First-principles data

We ran r2SCAN+rVV10 on beta-gallium nitride (under 1.5 GPa pressure) and found that its enthalpy relative to the P63/mmc phase is -491.2 meV/atom. When cubic rubidium sulfide (biaxially strained by -3% in the (001) plane, cell otherwise fixed) is calculated with MACE-MPA-0 (machine-learned potential) (remark: without LO-TO splitting), the maximum zone-center phonon frequency (no LO-TO splitting) is 153 cm^-1. We ran DFT (PBEsol) on magnesium diselenite (#15) and found that its E_f is -1.41 eV per atom. We ran SCAN on LaPbAlTiO6 (#216) and found that its E_f is -3.15 eV per atom. We ran WC on ordered Mg0.2Zn0.8O (#119) (biaxial ε∥ = +1%, (110) plane) and found that its theoretical lowest direct band-gap energy E_dir is 1.102 eV. In experiments on Mg0.2Zn0.8O (alloy, Fm-3m), the smallest direct gap is 4.73 eV (film, abstract says band gap). We ran PET-OMat-S+D3(BJ) (machine-learned potential) on ordered WSe1.5Te0.5 (#187) (ordered, space group P3m1, 15% unlike pairs) and found that its VRH shear modulus G is 36.43 GPa, its VRH Young's modulus is 89.39 GPa, its maximum zone-centre phonon frequency ω_max of the modelled cell is 300.0 cm^-1, its relative energy taking the P-3m1 atomic ordering with 20% unlike-species pairs as zero is -1.228 meV/atom and its νH is 0.227. When CrFeB2 (I41md) is calculated with SevenNet-l3i5 (machine-learned potential), the lowest zone-center optical phonon frequency (negative if imaginary) is 138.8 cm^-1. We ran DFT (PBEsol) on Co3Pd intermetallic (#44) and found that its E_f is 0.08 eV per atom. We ran DFT (PBE) on In4AlP2As3 (#160) and found that its lattice parameter along the a axis is 4.240 Å, its lattice parameter c is 52.13 Å, its volumetric mass density is 4.745 g/cm^3 and its avg. NN distance rNN is 2.572 Å. When wurtzite boron nitride (biaxial ε∥ = -3%, (0001) plane) is calculated with DFT (PBE), the theoretical lowest direct band-gap energy E_dir is 7.754 eV. As measured, BN (hexagonal (layered), P63/mmc) has a smallest direct gap of 6.42 eV (film, 300 K, photocurrent excitation spectroscopy). We ran DFT (PBEsol) on ordered MgTe0.5S0.5 (#123) and found that its V/N is 22.3 A^3/atom. We ran HSE06@PBE on GaBP2 (#156) (biaxial ε∥ = +1%, (0001) plane) and found that its theoretical band gap is 1.13 eV. We ran DFT (PBE) on pentlandite nonacobalt octasulfide (biaxial ε∥ = +2.25%, (001) plane) and found that its theoretical band gap is 0.00 eV. Measurements on unstrained Co9S8 (Fm-3m) find a band gap of 0 eV (metallic, no gap). When IrSn2 intermetallic (#225) is calculated with revPBE, the density of states within about 0.2 eV of the Fermi energy is 0.468 states/eV per atom and the average vF is 7.195 10⁵ m/s. We ran optB86b-vdW on TaVW2 intermetallic (#10) (remark: doubtful: it includes the strain energy of another functional's geometry) and found that its E_f is -0.05 eV per atom. When WTeMo2O12 (#75) (biaxially strained by -2.25% in the (100) plane, cell otherwise fixed) is calculated with GLLB-SC (remark: doubtful), the electron effective mass is 0.37 mₑ. We ran DFT (PBE) on In4S3Se3 (R32) and found that its lowest zone-center optical phonon frequency (negative if imaginary) is 47.21 cm^-1. We ran r2SCAN meta-GGA on Sr2FeOsO6 (I4/mmm) and found that its spin polarisation near the Fermi level is 25.95 %. When AgZn3 intermetallic (#187) (biaxial ε∥ = +1.2%, (0001) plane) is calculated with r2SCAN meta-GGA (remark: doubtful), the density of states within about 0.2 eV of the Fermi energy is 0.209 states/eV per atom, the average vF is 12.11 10⁵ m/s and the E_strain is 2.552 meV/atom. When GeSi4C5 (I-4m2) is calculated with r2SCAN meta-GGA, the V/N is 10.6 A^3/atom. We ran PET-OMat-S (machine-learned potential) on B1 rubidium chloride (under 0.5 GPa pressure) and found that its V/N is 36.4 A^3/atom. In the lab, RbCl (Fm-3m) at ambient pressure shows a volume of 35.60 Å³/atom (diffraction). When niobium pentoxide (#139) is calculated with DFT (PBE), the V/N is 19.0 A^3/atom. In the lab, Nb2O5 (C2/c) shows a volume of 11.91 Å³/atom (diffraction). We ran DFT (PBEsol) on ordered MgS0.5Se0.5 (#156) (uniaxial [0001] strain of +1%) and found that its lattice parameter along the a axis is 4.106 Å, its lattice parameter c is 6.672 Å, its volumetric mass density is 2.721 g/cm^3, its avg. NN distance rNN is 2.482 Å, its shortest bond length from S to its first coordination sphere is 2.454 Å and its first-shell S bond distance (max.) is 2.478 Å. We ran GW (G0W0@PBE) on ScGaN2 (P3m1) (on the lattice of ScAlN2) and found that its theoretical band gap is 3.27 eV.